## orthorhombic MgZn₅S₆ [C222], -3% uniaxial strain along [001]
HSE06 results
strong-absorption edge at α = 10 × 10⁴ cm⁻¹: 4.827 eV
589 nm reflectivity: 15.58 %
index of refraction at 589 nm: 2.304
Im(ñ) at 589 nm: 0.000
index of refraction at 193 nm: 3.157
Im(ñ) at 193 nm: 0.840

## BaYb2NiO5 [Immm], -0.75% uniaxial strain along [001]
HSE06 results
unit-cell edge length a: 3.739 Å
cell parameter along the b axis: 5.665 Å
unit cell dimension c: 11.05 Å
theoretical density: 8.830 g/cm3
average nearest-neighbour interatomic distance: 2.172 Å
shortest Ni–neighbor distance in the first coordination shell: 1.869 Å
measured: BaYb2NiO5 (Immm): a = 3.745, b = 5.707, c = 11.04 Å (diffraction, on the paper's own axes)

## orthorhombic BaEr₂PdO₅ [Immm]
PBEsol results
formation energy: -2.45 eV atom⁻¹

## tetragonal YSc₂SnC [P4/mmm]
vdW-DF2 results
atomic volume: 21.4 A^3/atom

## monoclinic CdSnZn₂O₄ [P2/m], on the lattice of MgSnZn2O4
HSE06 results
calculated direct gap E_g,dir: 2.048 eV

## rhombohedral Sb₂Te₃ [R3̄c], -2% uniaxial strain along [1-100]
SevenNet-l3i5 (machine-learned potential) results
strain energy per atom: -1.744 meV/atom
uniaxial stress σ (positive in tension): 0.070 GPa

## orthorhombic PbCd₃SeTe₃ [Pmm2], +0.5% biaxial strain in the (001) plane
WC results
remark: doubtful
hole effective mass (harmonic mean over directions): 0.843 m_0

## rhombohedral MnZn₃Te₄ [R3m], spins up-up-down
LDA+U results
net spin moment: 0.21 Bohr magnetons per atom